First-principles data

## BaCaAl4Se4Te4 (space group C222, #21), +1.5% uniaxial strain along [010]
r2SCAN results
lattice constant a: 6.496 Å
lattice constant b: 11.83 Å
lattice constant c: 11.43 Å
density: 4.203 g/cm³
mean distance to the nearest neighbour: 2.601 Å
shortest distance from Al to its first shell of neighbours: 2.384 Å

## ordered In0.5Al0.5Se (space group I-42d, #122), at 1 GPa
HSE06 results
lattice constant a: 7.216 Å
lattice constant c: 8.306 Å
density: 4.604 g/cm³
mean distance to the nearest neighbour: 2.592 Å
shortest distance from Al to its first shell of neighbours: 2.386 Å
longest distance from Al to its first shell of neighbours: 2.386 Å

## RbPrSe2 (space group R-3m, #166), at 2 GPa
PBEsol results
lattice constant a: 4.234 Å
lattice constant c: 23.20 Å
density: 5.316 g/cm³
mean distance to the nearest neighbour: 3.020 Å
shortest distance from Se to its first shell of neighbours: 2.911 Å
longest distance from Se to its first shell of neighbours: 2.911 Å
experiment: RbPrSe2 (R-3m) at ambient pressure: a = 4.352, c = 23.655 Å (153 K, X-ray diffraction)

## VPt8 (space group I4/mmm, #139)
r2SCAN results
lattice constant a: 8.341 Å
lattice constant c: 3.882 Å
density: 19.82 g/cm³
mean distance to the nearest neighbour: 2.707 Å

## skippenite (Bi2Se2Te) (space group R-3m), +2.4% uniaxial strain along [0001]
HSE06+D3 results
lattice constant a: 4.205 Å
lattice constant c: 30.85 Å
density: 7.420 g/cm³
mean distance to the nearest neighbour: 2.928 Å
shortest distance from Bi to its first shell of neighbours: 2.853 Å
longest distance from Bi to its first shell of neighbours: 3.226 Å
experiment: unstrained Bi2Se2Te (tetradymite structure, R-3m): density 7.94 g/cm³ (from X-ray cell); unstrained Bi2Se2Te (tetradymite type, R-3m): a = 4.218, c = 29.24 Å

## Ti3NbC2N2 (space group R3m), -3% uniaxial strain along [11-20]
r2SCAN results
lattice constant a: 3.051 Å
lattice constant c: 30.21 Å
density: 6.013 g/cm³
mean distance to the nearest neighbour: 2.121 Å
shortest distance from Nb to its first shell of neighbours: 2.171 Å
longest distance from Nb to its first shell of neighbours: 2.237 Å

## zirconium molybdate (space group C2/m, #12), -0.8% uniaxial strain along [001]
r2SCAN+D3(BJ) results
lattice constant a: 9.777 Å
lattice constant b: 6.026 Å
lattice constant c: 5.402 Å
density: 4.300 g/cm³
mean distance to the nearest neighbour: 1.790 Å
shortest distance from O to its first shell of neighbours: 1.717 Å
experiment: unstrained ZrMo2O8 (phase not stated): density 3.9 g/cm³

## Ir2NiCu2Al5 (space group Cm, #8), +1.5% biaxial strain in the (010) plane
r2SCAN results
lattice constant a: 12.14 Å
lattice constant b: 4.119 Å
lattice constant c: 6.983 Å
density: 8.025 g/cm³
mean distance to the nearest neighbour: 2.474 Å
shortest distance from Cu to its first shell of neighbours: 2.519 Å

## Fe3N8 (space group R-3m, #166), spins parallel
PBEsol results
lattice constant a: 6.419 Å
lattice constant c: 8.111 Å
density: 4.812 g/cm³
mean distance to the nearest neighbour: 1.434 Å

## C18H10F6 (space group P-1, #2), at 6 GPa
HSE06+D3 results
lattice constant a: 6.443 Å
lattice constant b: 6.316 Å
lattice constant c: 6.971 Å
density: 2.034 g/cm³
mean distance to the nearest neighbour: 1.189 Å
shortest distance from F to its first shell of neighbours: 1.339 Å

## Ti2WAl2 (space group C2/m, #12), -1.2% biaxial strain in the (001) plane
r2SCAN results
lattice constant a: 12.75 Å
lattice constant b: 4.420 Å
lattice constant c: 2.835 Å
density: 7.068 g/cm³
mean distance to the nearest neighbour: 2.623 Å
shortest distance from Ti to its first shell of neighbours: 2.660 Å

## W3CrO12 (space group Cm, #8)
r2SCAN results
lattice constant a: 10.67 Å
lattice constant b: 10.71 Å
lattice constant c: 3.843 Å
density: 6.016 g/cm³
mean distance to the nearest neighbour: 1.756 Å
β of the conventional cell: 90.42 °